Simulation summary

We ran MACE-MPA-0+D3(BJ) (machine-learned potential) on monoclinic CuAsBr4 in C2/m, no. 12 and found that its heat of formation is -0.58 eV/atom.

When orthorhombic BaPbPI in Pmm2, no. 25 (on the lattice of BaPbAsI) is calculated with AM05 (remark: without LO-TO splitting), the highest Γ-point phonon frequency is 240 1/cm.

When monoclinic BiTaCl8 in P2, no. 3 is calculated with HSE06@PBE, the computed Eg is 3.47 eV.

We ran PET-OMAD-S (machine-learned potential) on monoclinic Zn4SSe2Te in Cm, no. 8 and found that its heat of formation is -0.62 eV/atom.

When rhombohedral Cd2Hg6SeSTe6 in R3m, no. 160 is calculated with GGA-PBEsol, the heat of formation is -0.20 eV/atom.

When monoclinic Pb3GeO4 in Cm, no. 8 (at 3 GPa) is calculated with rev-vdW-DF2, the computed Eg^dir is 1.461 eV.

When a sheet of BN is calculated with HSE06@PBE, the computed Eg^dir is 6.123 eV.

We ran rVV10 on trigonal ReTe2 in P-3m1, no. 164 and found that its density is 9.149 g/cm3, its nearest-neighbor distance averaged over all atoms is 2.748 Å, its lattice parameter along the a axis is 3.841 Å, its c is 6.270 Å and its smallest separation between any rhenium atom and another atom is 2.748 Å. Experimentally, ReTe2 (orthorhombic, Pbca) has a density of 9.712 g/cm³ (calculated from lattice constants).

We ran WC on trigonal Au2PbSnO4 in P-3m1, no. 164 and found that its DOS within ~0.2 eV of EF is 0.351 states/eV per atom.

When orthorhombic Hf3Zr in Pmm2, no. 25 (-2.4% biaxial strain in the (010) plane) is calculated with GGA-PBEsol, the lattice parameter along the a axis is 3.093 Å, the length of lattice vector b is 5.119 Å, the c is 5.350 Å, the density is 12.28 g/cm3, the nearest-neighbor distance averaged over all atoms is 3.084 Å and the shortest Hf–neighbor distance in the first coordination shell is 3.079 Å.

When wurtzite AlN in P63mc is calculated with GGA-PBE, the electron effective mass m* is 0.30 mₑ.

We ran r²SCAN on tetragonal TiNbC2 in P4/mmm, no. 123 and found that its DOS within ~0.2 eV of EF is 0.310 states/eV per atom, its Fermi velocity averaged over the Fermi surface is 6.662 10⁵ m/s, its shear modulus (VRH average) is 216.1 GPa, its Hill Young's modulus EH is 519.4 GPa, its c11 is 570.5 GPa and its c12 is 174.6 GPa.

We ran HSE06@PBE on monoclinic SiGeO4 in P2_1/c, no. 14 (+2.25% biaxial strain in the (001) plane) and found that its computed Eg is 4.75 eV.

When orthorhombic In5AlN6 in Pmm2, no. 25 is calculated with GFN1-xTB (tight binding), the volume per atom is 16.4 A^3/atom.

We ran GGA-PBEsol on Ni4TiSiO8 in F-43m (+0.8% uniaxial strain along [001]) and found that its total magnetic moment per atom is 0.57 Bohr magnetons per atom.

We ran GGA-PBE on wurtzite GaN (+3% biaxial strain in the (11-20) plane, other dimensions held) and found that its E_strain is 23.66 meV/atom and its average in-plane normal stress (+ tensile, − compressive) is 11.30 GPa.

We ran GGA-PBE on Li in Im-3m and found that its c44 is 11.53 GPa. In the lab, it shows a C44 of 8.8 GPa (298 K, EBSD-coupled nanoindentation).

When Zn2Si2Se3Te3 in Cm is calculated with LDA, the DOS within ~0.2 eV of EF is 0.293 states/eV per atom.

We ran GGA-PBE on HfPd2 in I4/mmm (+0.8% biaxial strain in the (001) plane) and found that its lattice strain Δd/d0 of the (001) planes is -0.747 %.

When tetragonal RuCoSi4 in P4/mmm, no. 123 is calculated with GGA-PBEsol, the lattice parameter along the a axis is 3.729 Å, the c is 5.849 Å, the density is 5.559 g/cm3 and the nearest-neighbor distance averaged over all atoms is 2.316 Å.

We ran PET-OMat-S (machine-learned potential) on monoclinic Fe7Co5Ni2 in P2/m, no. 10 and found that its B0 is 166 GPa.

We ran LDA on a sheet of MoTe2 (+1% biaxial strain in its plane) and found that its directional harmonic mean hole mass ⟨1/mh*⟩⁻¹ is 0.648 mₑ, its E_strain is 2.548 meV/atom and its avg. in-plane σ2D (tension > 0) is 1.127 N/m.

When cubic Ba2HfRuO6 in Fm-3m, no. 225 (+0.75% uniaxial strain along [001]) is calculated with MACE-MPA-0 (machine-learned potential), the volume per atom is 14.1 A^3/atom.

When hexagonal NbNi in P-6m2, no. 187 is calculated with SevenNet-0 (machine-learned potential), the volume per atom is 14.7 A^3/atom.

When a sheet of Nb2Mo2S5Se3 (+2% biaxial strain in its plane) is calculated with PW91, the DOS within ~0.2 eV of EF is 0.517 states/eV per atom.

We ran GGA-PBEsol on cubic ZnN2O6 in Pa-3, no. 205 (+3% uniaxial strain along [111]) and found that its electron effective mass m* is 5.48 mₑ.

We ran LDA on rhombohedral SbScSe2Te in R3m, no. 160 and found that its directional harmonic mean hole mass ⟨1/mh*⟩⁻¹ is 0.500 mₑ.

We ran LDA on Mg2SSe in R3m and found that its volume per atom is 24.1 A^3/atom.

When orthorhombic TiTaSiGe in Pmmm, no. 47 is calculated with PET-OMAD-S (machine-learned potential), the volume per atom is 15.4 A^3/atom.

We ran AM05 on tetragonal Ba2RuTaO6 in P4/mmm, no. 123 and found that its heat of formation is -2.57 eV/atom.

When CsCl-type TiCu (started as P4/mmm) is calculated with AM05, the computed Eg is 0.00 eV.

When trigonal Al3NP2 in P3m1, no. 156 (+3% biaxial strain in the (0001) plane) is calculated with B3LYP, the computed Eg^dir is 1.578 eV.